PET-MAD-S 1.6 (machine-learned potential) predicts that PdHg [P213] has a mean atomic volume of 18.1 Å³/atom. As measured, PdHg (P4/mmm) has a volume of 16.95 Å³/atom (diffraction).

PET-OMat-S (machine-learned potential) predicts that In3Sn [Pm-3m] has an E_form of 0.00 eV atom⁻¹.

DFT-PBEsol predicts that a (010)-oriented monoclinic GdO2 surface [C2/m, #12] (7.8 Å slab) has a surface formation energy of 1.22 J/m2.

DFT-PBEsol gives a (101)-oriented tetragonal AlCr surface [P4/nmm, #129] (10.6 Å slab) a density of states N(E) averaged over approximately EF ± 0.2 eV of 0.670 states/eV per atom.

HISS predicts that monoclinic Ir2TaZrSi2 [P2_1/m, #11] has a density of states N(E) averaged over approximately EF ± 0.4 eV of 0.348 states/eV per atom.

r²SCAN+rVV10 predicts that the point defect Cd_Pd in tetragonal Cu2PdHf2 [P4/mbm, #127] (1-in-6 replacement) has a substitutional energy of 0.88 eV.

r²SCAN+D3(BJ) gives a 2D slab of monoclinic Mo3S2Se3Te [Cm, #8] (2-layer) an electron effective mass m* of 0.53 m₀.

HSE12 predicts that tetragonal NiCoLaP2 [I-4m2, #119] has a calculated E_gap of 0.00 eV.

DFT-HSE06 gives the point defect Pb_Ag in α-silver gallium oxide [R-3m, #166] (1-in-7 replacement) (remark: doubtful: a hybrid seldom loses a moment, so this one has probably kept a false state from its start) a calculated largest spacing between adjacent energy levels near the Fermi level of 2.283 eV, a calculated energy separation between the highest filled and lowest empty states of 0.000 eV, a total spin magnetic moment of the cell of 0.000 Bohr magnetons and a largest local spin magnetic moment μ_spin of 0.000 Bohr magnetons. When undoped AgGaO2 (R-3m) is measured, the optical gap is 2.4 eV (powder, optical onset).

DFT-HSE06 predicts that the point defect Mg_Sb in orthorhombic rubidium pentafluoroantimonate [Cmcm, #63] (1-in-4 replacement) has a substitutional energy of -1.91 eV.

DFT (LDA) predicts that a (010)-oriented orthorhombic AuKSe surface [Cmcm, #63] (12.2 Å slab) has a CBM depth below vacuum of 2.68 eV.

DFT-r2SCAN gives the neutral point defect Ba_i in orthorhombic ordered Ba0.5Ca0.5Pd5 [Pmmm, #47] (24-site supercell) a density of states N(E) averaged over approximately EF ± 0.4 eV of 0.734 states/eV per atom.

PET-MAD-S 1.6 (machine-learned potential) gives trigonal CsGeBiBr6 [P312, #149] a bulk modulus of 15 GPa.

DFT-HSE06 predicts that the point defect Ti_Lu (site 3 of 4) in rhombohedral Lu4Sr3O9 [R3, #146] (1-in-8 replacement) has a substitutional energy of 1.75 eV.

r²SCAN+D3(BJ) gives the point defect Hf_Y in rhombohedral RhYH6 [R-3m, #166] (1-in-8 replacement) a substitutional energy of 3.12 eV.

DFT-PBEsol predicts that CuInSTe [Cc] has a lowest zone-center optical phonon frequency (negative if imaginary) of 57.54 cm-1.